First-principles data

r²SCAN+D3 gives Lu₂O₃ [Ia3̄] an elastic modulus C33 of 251 GPa, an elastic modulus C44 of 84.0 GPa and an elastic modulus C66 of 84.0 GPa.
revPBE gives CoF₂ [P4₂/mnm] an elastic modulus C33 of 166 GPa, an elastic modulus C44 of 31.3 GPa and an elastic modulus C66 of 69.0 GPa.
rev-vdW-DF2 gives Ti₃GeC₂ MAX phase an elastic modulus C33 of 336 GPa, an elastic modulus C44 of 137 GPa and an elastic modulus C66 of 135 GPa.
GGA-PBE gives B2 TmZn an elastic modulus C33 of 96.3 GPa, an elastic modulus C44 of 47.7 GPa and an elastic modulus C66 of 47.7 GPa. Measurements on it find a C44 of 52.2 GPa (300 K).
MS2 predicts that delta′-LiAl₃ has an elastic modulus C33 of 153 GPa, an elastic modulus C44 of 38.8 GPa and an elastic modulus C66 of 38.8 GPa.
GGA-PBEsol predicts that γ-Ni₃₁Si₁₂ has an elastic modulus C33 of 336 GPa, an elastic modulus C44 of 64.5 GPa and an elastic modulus C66 of 78.6 GPa.
optB88-vdW gives RbTiO(PO₄) [Pna2₁] an elastic modulus C33 of 161 GPa, an elastic modulus C44 of 53.3 GPa and an elastic modulus C66 of 44.6 GPa.
r²SCAN0 gives C15 TaV₂ an elastic modulus C33 of 312 GPa, an elastic modulus C44 of 97.1 GPa and an elastic modulus C66 of 97.1 GPa.
optB86b-vdW predicts that sillenite-type Bi₁₂SiO₂₀ has an elastic modulus C33 of 129 GPa, an elastic modulus C44 of 26.8 GPa and an elastic modulus C66 of 26.8 GPa. Experimentally, it has a C44 of 24.7 GPa (cubic, single crystal, 298 K).
PBE+D3 gives pyrite-type NiS2 [Pa-3] (remark: D3 may have made this false) an elastic modulus C33 of 176 GPa, an elastic modulus C44 of 59.7 GPa and an elastic modulus C66 of 59.7 GPa.
BEEF-vdW gives rock-salt CaO [Fm3̄m] an elastic modulus C33 of 193 GPa, an elastic modulus C44 of 76.2 GPa and an elastic modulus C66 of 76.2 GPa. When it is measured, the C44 is 80.32 GPa (rock salt, 298 K, sound velocities).
revPBE gives rock-salt RbBr [Fm3̄m] an elastic modulus C33 of 19.3 GPa, an elastic modulus C44 of 4.2 GPa and an elastic modulus C66 of 4.2 GPa. When it is measured, the C44 is 3.84 GPa (NaCl type, single crystal, 298 K, adiabatic).
BLYP gives NaBrO3 [P213] an elastic modulus C33 of 41.8 GPa, an elastic modulus C44 of 14.1 GPa and an elastic modulus C66 of 14.1 GPa. Measurements on it find a C44 of 15.06 GPa (single crystal).
r²SCAN+rVV10 gives CdSiP₂ [I4̄2d] an elastic modulus C33 of 111 GPa, an elastic modulus C44 of 57.6 GPa and an elastic modulus C66 of 53.9 GPa.
PBE+D3 gives rock-salt ZrC an elastic modulus C33 of 497 GPa, an elastic modulus C44 of 155 GPa and an elastic modulus C66 of 155 GPa. In the lab, it shows a C44 of 159.3 GPa (cubic, single crystal, 298 K).
r²SCAN+D3 gives eulytine (Bi₄Si₃O₁₂) an elastic modulus C33 of 154 GPa, an elastic modulus C44 of 54.9 GPa and an elastic modulus C66 of 54.9 GPa.
revTPSS gives A15-type V₃Ge an elastic modulus C33 of 281 GPa, an elastic modulus C44 of 57.5 GPa and an elastic modulus C66 of 57.5 GPa. Experimentally, V3Ge (Pm-3n) has a C44 of 69.78 GPa (single crystal, 300 K, ultrasonic pulse technique).
RPBE predicts that Eu [Im3̄m] has an elastic modulus C33 of 18.0 GPa, an elastic modulus C44 of 15.7 GPa and an elastic modulus C66 of 2.2 GPa.
RPBE gives cubic EuTiO₃ an elastic modulus C33 of 295 GPa, an elastic modulus C44 of 90.3 GPa and an elastic modulus C66 of 90.3 GPa. Measurements on it find a C44 of 116.3 GPa (cubic perovskite, single crystal, 288 K, resonant ultrasound spectroscopy).
BEEF-vdW gives delafossite CoPdO₂ [R3̄m] an elastic modulus C33 of 469 GPa, an elastic modulus C44 of 54.2 GPa and an elastic modulus C66 of 91.4 GPa.
rev-vdW-DF2 gives Cr₂O₃ [R3̄c] an elastic modulus C33 of 334 GPa, an elastic modulus C44 of 146 GPa and an elastic modulus C66 of 87.4 GPa. When Cr2O3 (R-3c) is measured, the C33 is 362 GPa (single crystal) and the C44 is 159 GPa (single crystal).
LAK gives cubic Laves phase LaAl2 [Fd-3m] an elastic modulus C33 of 153 GPa, an elastic modulus C44 of 44.1 GPa and an elastic modulus C66 of 44.1 GPa.
revTPSS gives BaMnF₄ [Cmc2₁] an elastic modulus C33 of 64.6 GPa, an elastic modulus C44 of 19.1 GPa and an elastic modulus C66 of 20.8 GPa.
revPBE gives rutile TiO₂ an elastic modulus C33 of 458 GPa, an elastic modulus C44 of 112 GPa and an elastic modulus C66 of 201 GPa. Experimentally, it has a C33 of 484 GPa (rutile, single crystal, 293 K), a C44 of 125 GPa (rutile, single crystal, 293 K) and a C66 of 190.2 GPa (single crystal, 300 K).